Calculated properties

## In3SbO7 (Cmcm), start: r²SCAN
GW (G0W0@r2SCAN) results
calculated band gap: 2.59 eV

## Li7NbO6 (R3)
DD-RSH-CAM with spin-orbit coupling results
calculated band gap: 7.26 eV

## Ca3La2Ag3TiF18 (P1)
r2SCAN meta-GGA results
calculated band gap: 1.52 eV

## Cu2InAlSe3S (P1)
an optimally tuned hybrid with spin-orbit coupling results
calculated band gap: 1.74 eV

## K24Ag7LaF48 (P-1)
HSE06 hybrid DFT results
calculated band gap: 2.78 eV

## wurtzite-derived orthorhombic ZnSnN2 (Pna21)
HSEsol results
calculated band gap: 1.43 eV

## GdAg3Br6 (C2)
HSE06 hybrid DFT results
calculated band gap: 3.29 eV

## CaY2Te3 (P-3m1)
HSE06 hybrid DFT results
calculated band gap: 0.00 eV

## Cu2MgGeSe4 (I-4)
DD-r2SCANH with spin-orbit coupling results
calculated band gap: 1.13 eV

## TmMoO4F (P21/c)
HSE06 hybrid DFT results
remark: 4f levels left out
calculated band gap: 5.38 eV

## clinopyroxene MgGeO3
DD-RSH-CAM with spin-orbit coupling results
calculated band gap: 6.63 eV
experimental value: MgGeO3 (Pbca): optical gap 5.68 eV (polycrystal, 295 K, diffuse reflectance)

## HfV2O6 (Pbcn)
HSE06 hybrid DFT results
calculated band gap: 2.17 eV